According to hybrid DFT (HSE06), orthorhombic Cd$_4$Zn$_4$Se$_7$Te [Pmm2] has a theoretical band gap of 1.60 eV. At the HSE03 level, hexagonal InGaS$_3$ [P6$_3$/mmc] shows a theoretical band gap of 0.68 eV. Experimentally, InGaS3 (P61) has a band gap of 2.73 eV (imaging spectroscopic ellipsometry). According to TASK, monoclinic Ag$_2$SiTe$_3$ [Cc] has a theoretical band gap of 1.11 eV. At the DFT (PBEsol) level, monoclinic Ge$_3$Si$_3$N$_8$ [C2] shows a theoretical band gap of 2.94 eV. At the hybrid DFT (HSE06) level, LuCuSSe [C2/m] shows a theoretical band gap of 2.34 eV. At the PBEsol+DMFT level, CuPbOS [P4/nmm] shows a theoretical band gap of 0.00 eV. At the r2SCAN+D3(BJ) level, monoclinic InBiSb$_2$S$_3$Te$_3$ [Pm] shows a theoretical band gap of 0.38 eV. According to MGGAC, triclinic C$_{10}$H$_{10}$O$_4$S$_2$ [P$\bar{1}$] (8 GPa) has a theoretical band gap of 3.03 eV. At the DFT (r2SCAN) level, triclinic HfTiMo$_2$O$_{10}$ [P$\bar{1}$] shows a theoretical band gap of 2.61 eV. According to hybrid DFT (HSE06), GeSe3 [P21/m] (-0.8% biaxial strain in the (001) plane) (remark: doubtful) has a theoretical band gap of 0.36 eV. Experiment gives GeSe3 (amorphous) an optical gap of 2.12 eV (film, evaporated, annealed at 250 C, Tauc plot). According to DFT (r2SCAN), In3Al2P2N2As [Pm] (+2% uniaxial strain along [001]) has a theoretical band gap of 0.00 eV. According to DD-r2SCANH, Sr3PSb [Pmmn] has a theoretical band gap of 1.58 eV. At the B3LYP level, trigonal InAl$_5$As$_3$P$_3$ [P3m1] (uniaxial strain ∥ [11$\bar{2}$0]: -2.25%) shows a theoretical band gap of 1.68 eV. According to hybrid DFT (HSE06), Cu2GaAlS4 [I-4] (-1.5% uniaxial strain along [110]) has a theoretical band gap of 2.69 eV. At the evGW0@r2SCAN level, orthorhombic perovskite cadmium titanate [Pnma] (uniaxial strain ∥ [001]: -0.8%) shows a theoretical band gap of 3.84 eV. As measured, unstrained CdTiO3 (Pnma) has a band gap of 2.8 eV (powder, diffuse reflectance). According to hybrid DFT (HSE06), tetragonal Ag$_2$Li$_2$TiS$_4$ [I$\bar{4}$2m] (uniaxial strain ∥ [001]: -2%) has a theoretical band gap of 2.89 eV. According to HSE06+D3, triclinic C$_4$Br$_4$S$_3$ [P$\bar{1}$] has a theoretical band gap of 2.70 eV. At the OFR2 level, Ag2GeSiTe4 [C2] (remark: doubtful: a label or description may not fit the structure that was computed) shows a theoretical band gap of 0.32 eV. According to HISS, trigonal Ga$_4$Al$_4$Se$_7$S [P3m1] (under biaxial strain of +3% in the (0001) plane) has a theoretical band gap of 1.61 eV. According to vdW-DF2, triclinic C$_{10}$H$_{15}$N$_3$S$_8$ [P1] has a theoretical band gap of 1.32 eV. According to hybrid DFT (HSE06), La2ScTe [R-3m] has a theoretical band gap of 0.00 eV. According to hybrid DFT (HSE06), trigonal Nb$_4$Mo$_3$Ni$_2$ [P$\bar{3}$m1] (uniaxial strain ∥ [1$\bar{1}$00]: -0.75%) has a theoretical band gap of 0.00 eV. At the SCAN+rVV10 level, ZrTa2SnSe8 [P2/m] (-1% uniaxial strain along [010]) shows a theoretical band gap of 0.00 eV. According to hybrid DFT (HSE06), monoclinic Ga$_3$BN$_2$P$_2$ [Pm] has a theoretical band gap of 0.00 eV. At the DFT (r2SCAN) level, monoclinic Al$_5$N$_3$As$_2$ [C2] shows a theoretical band gap of 1.43 eV. At the TASK level, cubic KLaZrTiO$_6$ [F$\bar{4}$3m] shows a theoretical band gap of 3.31 eV. At the hybrid DFT (HSE06) level, monoclinic C$_4$H$_7$BrINTe$_2$ [Cc] (uniaxial strain ∥ [001]: +2%) shows a theoretical band gap of 2.77 eV. According to hybrid DFT (HSE06), tetragonal Zn$_3$SnSe$_2$Te$_2$ [P4/mmm] has a theoretical band gap of 0.00 eV. According to HSE06+D3(BJ), trigonal Hf$_2$ZrNbS$_8$ [P3m1] (uniaxial strain ∥ [1$\bar{1}$00]: -1.6%) has a theoretical band gap of 0.00 eV. According to BEEF-vdW, hexagonal carbon diselenide [P6$_3$/mmc] has a theoretical band gap of 0.00 eV. At the HISS level, trigonal Ba$_2$Al$_3$GaO$_8$ [P3] shows a theoretical band gap of 6.26 eV. According to hybrid DFT (HSE06), rhombohedral Lu$_6$WO$_{12}$ [R$\bar{3}$] has a theoretical band gap of 4.25 eV.